* Ag3Al2Au4 [C2/m]: DFT-r2SCAN volume 16.8 Å³/atom
* CoPt7 [Fm-3m]: DFT-r2SCAN volume 14.9 Å³/atom
* Ti3VMo [P21/m]: DFT-r2SCAN volume 16.2 Å³/atom
* CeB6 [Pm-3m]: DFT-r2SCAN volume 10.0 Å³/atom [expt.: volume 10.12 Å³/atom (165 K, diffraction)]
* Li6NBrCl2 [C2/m]: DFT-r2SCAN volume 17.1 Å³/atom
* C6H12N2O4Pd [P-1]: r²SCAN+rVV10 volume 8.3 Å³/atom [expt.: volume 8.60 Å³/atom (123 K, diffraction)]
* La3RuGe [Pm]: DFT-r2SCAN volume 28.4 Å³/atom
* CaCrMg30O32 [P4/mmm]: r²SCAN+U volume 9.5 Å³/atom
* CrCuTe4 [C2/m]: r²SCAN+rVV10 volume 25.5 Å³/atom
* Hf4GaSnN2 [P-6m2]: DFT-r2SCAN volume 16.0 Å³/atom
* BaO8P2Y [C2/m]: DFT-r2SCAN volume 15.9 Å³/atom
* Ca6NiSr2 [Fm-3m]: DFT-r2SCAN volume 41.1 Å³/atom
* Cs4F10Fe3 [Cmce]: r²SCAN+U volume 19.0 Å³/atom [expt.: volume 19.10 Å³/atom (diffraction)]
* Br9Cr2Cs3 [P63/mmc]: r²SCAN+U+rVV10 volume 32.3 Å³/atom [expt.: volume 32.60 Å³/atom (diffraction)]
* AuNNb2V [P4/mmm]: DFT-r2SCAN volume 14.5 Å³/atom
* FeGeRhRu [F-43m]: DFT-r2SCAN volume 13.4 Å³/atom
* Cu2O6RhSe [C2/c]: DFT-r2SCAN volume 11.1 Å³/atom
* Bi4Zr5 [I4/m]: r²SCAN+rVV10 volume 27.0 Å³/atom
* LiNaO [P4/nmm]: DFT-r2SCAN volume 9.9 Å³/atom
* Sb2SeSn3 [P21/c]: r²SCAN+rVV10 volume 28.0 Å³/atom
* Al4Nb2Y [I4/mmm]: DFT-r2SCAN volume 18.5 Å³/atom
* Au4Ba3Sb2 [C2/m]: r²SCAN+rVV10 volume 29.7 Å³/atom
* ZrZnIn [C2/m]: DFT-r2SCAN volume 19.6 Å³/atom
* Rb3VCl6 [C2/c]: r²SCAN+U+rVV10 volume 28.4 Å³/atom